First-principles data

Task: estimate the r2SCAN+U+rVV10 result for MnRuBr₆ (space group R3̄, #148).
Answer: ΔHf -0.63 eV per atom

Task: estimate the r2SCAN result for W₄CuGa₂ (space group I4/mmm, #139).
Answer: ΔHf 0.09 eV per atom

Q: What does r2SCAN give for BaSc₂OF₆ (space group Cmmm, #65)?
A: The ΔHf is -4.12 eV per atom.

Q: What does r2SCAN+rVV10 give for GeF₂ (space group Pbcn, #60)?
A: The ΔHf is -2.18 eV per atom.
When GeF2 (P212121) is measured, the formation enthalpy is -157.3 kcal/mol (single crystal, 298 K, fluorine bomb calorimetry).

Q: What does r2SCAN+rVV10 give for K2PtTe (space group Cmcm)?
A: The ΔHf is -0.73 eV per atom.

Q: What does r2SCAN give for NaCoO₂ (space group Fd3̄m, #227)?
A: The ΔHf is -1.55 eV per atom.

Task: estimate the PBE result for URhB (space group P6₃/mmc, #194).
Answer: ΔHf -0.28 eV per atom

Task: estimate the rev-vdW-DF2 result for Tl₃SbO₃ (space group P31m, #157).
Answer: ΔHf -0.85 eV per atom

Q: What does r2SCAN+U give for FeMoO(PO₄) (space group C2/c, #15)?
A: The ΔHf is -2.15 eV per atom.

Task: estimate the r2SCAN result for ZnSO4 (space group P-1).
Answer: ΔHf -1.53 eV per atom
When ZnSO4 (orthorhombic, Pnma) is measured, the formation enthalpy is -1.698 eV/atom (298 K).

Q: What does r2SCAN+rVV10 give for CaAgSn2Te4 (space group P4/mmm)?
A: The ΔHf is -0.59 eV per atom.

Task: estimate the r2SCAN+rVV10 result for RuOF₃ (space group Cmcm, #63).
Answer: ΔHf -1.61 eV per atom

Q: What does PBE give for B20 PtGa?
A: The ΔHf is -0.62 eV per atom.
When PtGa (P213) is measured, the formation enthalpy is -114.6 kJ/mol (298 K, direct synthesis calorimetry).

Task: estimate the r2SCAN+rVV10 result for Ag₃SCl (space group R3, #146).
Answer: ΔHf -0.31 eV per atom

Task: estimate the PBE result for SrRuSi₃ (space group I4mm, #107).
Answer: ΔHf -0.44 eV per atom

Task: estimate the r2SCAN result for Cr₂Nb₂Si₂N₇ (space group P3̄m1, #164).
Answer: ΔHf -1.09 eV per atom

Task: estimate the r2SCAN result for MgBeSi₂N₄ (space group Pmn2₁, #31).
Answer: ΔHf -1.32 eV per atom

Task: estimate the r2SCAN+rVV10 result for Al(OH)₃ (space group R3c, #161) (treated as non-magnetic).
Answer: ΔHf -1.90 eV per atom
Experimentally, Al(OH)3 (bayerite, P21/c) has a formation enthalpy of -1288.2 kJ/mol (298 K).

Q: What does r2SCAN give for LiV3O6 (space group P-1)?
A: The ΔHf is -2.55 eV per atom.

Task: estimate the PBE result for Mn₂O₃ (space group R3̄, #148).
Answer: ΔHf -1.62 eV per atom
When Mn2O3 (bixbyite, Ia-3) is measured, the formation enthalpy is -956.9 kJ/mol (298 K).

Task: estimate the r2SCAN result for Cr2NbWO8 (space group P2).
Answer: ΔHf -2.50 eV per atom

Q: What does r2SCAN give for Na₂W₂Mo₂O₁₃ (space group Fmm2, #42)?
A: The ΔHf is -2.19 eV per atom.

Task: estimate the r2SCAN+rVV10 result for Na₂(OH)₂·3H₂O (space group Cm, #8).
Answer: ΔHf -1.22 eV per atom

Task: estimate the r2SCAN+D4 result for HgPt₂O₄ (space group I4₁/a, #88) (treated as non-magnetic).
Answer: ΔHf -0.54 eV per atom